Computed values

crystal & symmetry & system & experiment & functional & remark & result \\
\hline
CuAl2-type NiTa$_{2}$ & - & - & volume = 15.69 Å³/atom (diffraction) & DFT (PBEsol) & - & volume 15.2 Å³ per atom \\
ordered In$_{0.5}$Al$_{0.5}$Sb & R3m & - & - & DFT-LDA & - & volume 31.1 Å³ per atom \\
Co$_{2}$Cu$_{2}$Ni & P3m1 & [0001] axis strained uniaxially by +1.5% & - & EAM (force field) & - & volume 11.5 Å³ per atom \\
ordered Zr$_{0.25}$Ti$_{0.75}$O$_{2}$ & Immm & - & - & DFT (PBEsol) & - & volume 10.9 Å³ per atom \\
wurtzite CdSe & P63mc & - & band gap = 1.7 eV (bulk) & HSEsol & - & computed band gap 1.36 eV \\
body-centered cubic Zr & - & - & volume = 23.72 Å³/atom (diffraction) & optB88-vdW & - & volume 22.6 Å³ per atom \\
AsCa$_{2}$H$_{3}$O$_{6}$ & P$\bar{6}$2m & - & - & SevenNet-0 (machine-learned potential) & doubtful: the cell is unstable against strain in DFT & elastic constant C11 103.5 GPa; elastic constant C12 59.18 GPa; elastic constant C13 26.21 GPa; elastic constant C33 95.99 GPa; elastic constant C44 -18.23 GPa \\
Li2AgBi & Fm-3m & - & - & PET-OMAD-S (machine-learned potential) & - & elastic constant C11 40.02 GPa; elastic constant C12 43.49 GPa; elastic constant C44 34.59 GPa \\
PbTe$_{2}$Zn & R$\bar{3}$m & - & - & DFT-LDA & - & bulk modulus 63 GPa \\
CGe$_{3}$Si$_{3}$Sn & Cm & biaxial ε$_{∥}$ = +1.5%, (100) plane & - & DFT (PBEsol) & - & longest distance from Sn to its first shell of neighbours 2.320 Å; strain normal to the (100) plane -0.565 % \\
AuFe$_{2}$Ni$_{2}$Pt$_{3}$ & Pmm2 & - & - & EAM (force field) & - & lowest optical phonon at the zone centre (negative if imaginary) 76.94 cm⁻¹ \\
CGe & P6$_{3}$/mmc & P = 2 GPa & - & DFT-LDA & - & lowest optical phonon at the zone centre (negative if imaginary) 29.35 cm⁻¹ \\
MoS$_{4}$Ta & P$\bar{6}$m2 & +2.25% shear, axes [1$\bar{1}$00] and [11$\bar{2}$0] & - & LDA+SOC & - & density of states within about 0.2 eV of the Fermi level 0.377 states/eV per atom \\
GaSb & Immm & - & - & WC & - & density of states within about 0.2 eV of the Fermi level 0.411 states/eV per atom; mean Fermi velocity 12.03 10⁵ m/s \\
LaN$_{3}$O$_{6}$ & R3m & biaxial ε$_{∥}$ = -2.4%, (0001) plane & - & MACE-MPA-0 (machine-learned potential) & doubtful: it relaxed to a cell whose proportions differ from the given one's by over 8% & energy relative to the unstrained cell 4.353 meV/atom; mean in-plane stress, positive in tension -2.012 GPa \\
O$_{5}$TiW & Amm2 & [001] axis strained uniaxially by +4.5% & - & r2SCAN meta-GGA & doubtful & density of states within about 0.2 eV of the Fermi level 0.051 states/eV per atom \\
double perovskite AgAsCl$_{6}$Cs$_{2}$ & - & [001] axis strained uniaxially by -1.2% & - & DFT (PBEsol) & - & volume 27.5 Å³ per atom \\
ordered In$_{0.2}$Ga$_{0.8}$As & I$\bar{4}$m2 & biaxial ε$_{∥}$ = -3%, (110) plane & - & GFN1-xTB (tight binding) & - & energy relative to the unstrained cell 12.06 meV/atom; mean in-plane stress, positive in tension -2.780 GPa \\
CLi & F$\bar{4}$3m & - & - & PBEsol+D3(BJ) & doubtful: it includes the strain energy of another functional's geometry & energy relative to the Immm structure 2513 meV/atom \\
Lu2AsPO8 & I-4m2 & +0.8% biaxial strain in the (100) plane & - & DFT (PBEsol) & - & computed smallest direct gap 4.085 eV \\
ordered ZnSe$_{0.5}$Te$_{0.5}$ & R3m & +3% [0001] uniaxial strain, lateral dimensions fixed & unstrained ZnSe0.5Te0.5 (alloy, F-43m): band gap = 2.12 eV & HSE06@PBE & - & computed smallest direct gap 1.194 eV \\
S$_{2}$SeTeZn$_{4}$ & Pmm2 & biaxial ε$_{∥}$ = -3%, (010) plane & - & DFT (PBEsol) & doubtful & mean electronic relative permittivity 7.355; long-wavelength refractive index (mean over directions) 2.712 \\
KLaZr2Se6 & P4/mmm & at 4.5 GPa & - & PET-OMat-S (machine-learned potential) & - & volume 26.9 Å³ per atom \\
CoMoW$_{2}$ & Fm$\bar{3}$m & [111] axis strained uniaxially by +1.6% & - & SevenNet-0 (machine-learned potential) & - & energy relative to the unstrained cell 1.237 meV/atom; uniaxial stress, positive in tension 1.694 GPa \\
CuF$_{2}$Na & P4/mmm & - & - & r2SCAN meta-GGA & - & computed band gap 0.00 eV \\
ilmenite CdO$_{3}$Sn & - & [0001] axis strained uniaxially by +3% & - & GLLB-SC & doubtful & hole mass (harmonic mean over directions) 3.212 m_e \\
BaO$_{6}$PbZr$_{2}$ & Cm & (100)-plane biaxial strain: -2.25%, cell clamped out of plane & - & DFT (PBEsol) & - & mean distance to the nearest neighbour 2.137 Å; shortest distance from Zr to its first shell of neighbours 2.017 Å; longest distance from Zr to its first shell of neighbours 2.127 Å \\
monoclinic C$_{2}$Sr & - & - & - & DFT (PBE) & - & static dielectric constant 9.3 \\
TaNb2C3 & Immm & -1.5% uniaxial strain along [001] & - & DFT (PBEsol) & - & volume 10.9 Å³ per atom \\
N$_{5}$NbTi$_{3}$Zr & I4mm & biaxial ε$_{∥}$ = -1.2%, (001) plane & - & rev-vdW-DF2 & doubtful & energy relative to the unstrained cell 6.550 meV/atom \\
Cu$_{4}$Pt & Immm & (001)-plane biaxial strain: +2.4%, cell clamped out of plane & - & WC & - & density of states within about 0.2 eV of the Fermi level 0.354 states/eV per atom \\
ordered W$_{0.5}$Mo$_{0.5}$O$_{3}$ & Amm2 & [010] axis strained uniaxially by -1.5% & - & DFT (PBE) & - & volume 14.4 Å³ per atom \\